LDA run on Ag2ClBr in Fmm2 finished: theoretical energy gap = 1.05 eV
LDA run on Au3Ag2In2 in C2/m finished: theoretical energy gap = 0.00 eV
HSE06 run on CaZrIr2Al(100) slab in I-4m2, 6.3 Å thick layer finished: theoretical energy gap = 0.00 eV
HSE06 run on Sr5MgIn4(110) slab in P4/mmm, 8.6 Å thick layer finished: theoretical energy gap = 0.00 eV
LDA run on delafossite CuGaO2(10-10) slab, 5.1 Å thick layer finished: theoretical energy gap = 0.00 eV; vs experiment: bulk CuGaO2 (R-3m): band gap = 2.55 eV (powder, optical absorption)
PBEsol run on Ca3Cu7Mg2 in R-3m finished: theoretical energy gap = 0.00 eV
r2SCAN+D4 run on Ag8Al(100) slab in I4/mmm, 8.5 Å thick layer finished: theoretical energy gap = 0.00 eV
HISS run on Hf6Ta2Si2GeC in C2 finished: theoretical energy gap = 0.00 eV
HSE12s run on Sc2ZnAl2 in P4/mbm, (100) surface, 13.1 Å film finished: theoretical energy gap = 0.00 eV
r2SCAN+D3(BJ) run on ScPd5Ag2(100) slab in I4/mmm, 8.0 Å thick layer finished: theoretical energy gap = 0.00 eV
HSE06 run on Ta5W2 in R-3m, (0001) surface, 6.5 Å film finished: theoretical energy gap = 0.00 eV
HSE06 run on La2CoRhO6(11-20) slab in R-3, 5.6 Å thick layer finished: theoretical energy gap = 1.60 eV